DFT results

At the r²SCAN+U level, triclinic Ni2Al6O11 (P-1) shows a volume of 9.3 Å³/atom. According to r²SCAN+U, monoclinic Cu3MnO4 (C2/m) has a bulk modulus of 130 GPa. At the r2SCAN level, tetragonal TaGa2Ge2 (P4mm) (no spin) shows an energy of formation of 0.06 eV/atom. According to r²SCAN+rVV10, rhombohedral Ba4MnTi3(BO3)8 (R-3c) has a density of 4.29 g/cm³, an energy above competing phases of 21 meV/atom and a cohesive energy of 6.63 eV/atom. According to r2SCAN, the orthorhombic Cr4CH2 (010) surface (Pbam) has a work function of 4.13 eV. At the r2SCAN level, Sc2Co2Pd2CdIn (P4mm) shows a shear modulus of 50 GPa and a Young's modulus of 130 GPa. According to r²SCAN+rVV10, monoclinic Sc2WTe5 (C2/m) has a density of 6.65 g/cm³, an energy above competing phases of 123 meV/atom, a cohesive energy of 4.49 eV/atom and a states at Fermi level of 0.24 per eV per atom. According to r2SCAN, CrRu4Ga3 (I4/mmm) has a bulk modulus of 221 GPa. According to r2SCAN, IrCuSi2 (C2/m) has an energy of formation of -0.39 eV/atom. At the r2SCAN level, Fe2Ni2Ir (P2/m) shows a largest atomic moment of 3.20 μB, a magnetisation of 0.88 T, a size of the spin polarisation at Fermi level of 28 % and a lead of parallel spins over the best other order of -48 meV per magnetic atom. At the PET-OMat, harmonic, on a structure that the potential relaxed and DFT didn't level, monoclinic SnNbF6 (C2/m) shows a lowest optical phonon at Γ (negative if imaginary) by a learned potential of 36 cm⁻¹, a highest phonon at Γ without the LO shift by a learned potential of 492 cm⁻¹, a lowest phonon among the waves that double the cell (negative if imaginary) by a learned potential of 21 cm⁻¹, a most imaginary phonon (negative, or 0 if there is none) by a learned potential of 0 cm⁻¹, a top of the phonon spectrum by a learned potential of 542 cm⁻¹ and a mean phonon frequency by a learned potential of 237 cm⁻¹. At the r2SCAN level, trigonal Al3B7O12N2 (P3m1) shows an energy of formation of -2.55 eV/atom. According to r2SCAN, tetragonal ZnAlGeN3 (I-42d) has an energy of formation of -0.75 eV/atom. At the r2SCAN level, monoclinic ScTi3Mn8 (C2/m) (remark: the magnetic order is undecided) shows a net moment of 0.63 μB/atom. According to r²SCAN+U, tetragonal LaV3O6 (P4_2/n) has a density of 5.75 g/cm³. At the r²SCAN+U level, triclinic Ni7Fe22O40 (P-1) shows a bulk modulus of 190 GPa. According to r2SCAN, cubic Sr2TiGeO6 (Fm-3m) has a volume of 11.4 Å³/atom. According to r²SCAN+U, the orthorhombic AgFe2OF5 (001) surface (Pmma) has a surface energy of 0.63 J/m2. At the r2SCAN level, orthorhombic CaAuGaO4 (Pnna) shows a net moment of 0.00 μB/atom. At the G0W0 from HSE06 with spin-orbit coupling level, trigonal Sb3Te2S (P-3m1) (start: HSE06) shows a margin of the class by G0W0 of 0.34 eV and an inversion energy by G0W0 (negative if inverted) of -0.34 eV. At the r2SCAN level, Ni3Ga2Ge (Pmma) shows an energy of formation of -0.36 eV/atom. At the r2SCAN level, orthorhombic CuSi2 (Cmcm) shows a density of 3.92 g/cm³, an energy above competing phases of 206 meV/atom, a cohesive energy of 4.24 eV/atom and a states at Fermi level of 0.22 per eV per atom. At the r²SCAN, harmonic level, cubic Ba4Be4Si19 (I-43m) (element: Ba) shows a lowest optical phonon at Γ (negative if imaginary) by r2SCAN of 71 cm⁻¹, a highest phonon at Γ without the LO shift by r2SCAN of 548 cm⁻¹, a lowest phonon among the waves that double the cell (negative if imaginary) by r2SCAN of 65 cm⁻¹, a most imaginary phonon (negative, or 0 if there is none) by r2SCAN of 0 cm⁻¹, a top of the phonon spectrum by r2SCAN of 551 cm⁻¹ and a mean phonon frequency by r2SCAN of 294 cm⁻¹. At the r2SCAN level, tetragonal YPt5Al2 (I4/mmm) shows an energy of formation of -1.14 eV/atom. At the r2SCAN level, monoclinic BaTaAg (P2_1/m) shows a net moment of 0.00 μB/atom. According to HSE06, monoclinic Li2B3O4N (Pm) has a computed band gap of 7.77 eV. According to r2SCAN, monoclinic ZrMoO4 (P2_1/c) has a density of 5.82 g/cm³ and a cohesive energy of 6.58 eV/atom. According to r²SCAN+DMFT at 600 K with a fixed double counting, tetragonal ZrCo3Rh4 (P4/mmm) (double counting: fixed, bands: r2scan, kelvin: 600) has a magnetic ions' share of the states at the poorer edge of the gap by DMFT, taken as 0 if there is no gap or a wide band sets it of 0.00 %. When CuO (Cc) is measured, the volume is 10.19 Å³/atom (diffraction). At the r²SCAN+U level, CuO (Cc) shows a volume of 10.0 Å³/atom. According to r2SCAN, BaSrYTaO6 (P21) has a volume of 14.6 Å³/atom. According to r²SCAN+rVV10, trigonal Ni2ZrS4 (P3m1) has a net moment of 0.00 μB/atom. At the r2SCAN level, tetragonal CoPdZn2 (I4/mmm) shows a density of 9.28 g/cm³, an energy above competing phases of 93 meV/atom, a cohesive energy of 3.19 eV/atom and a states at Fermi level of 0.31 per eV per atom.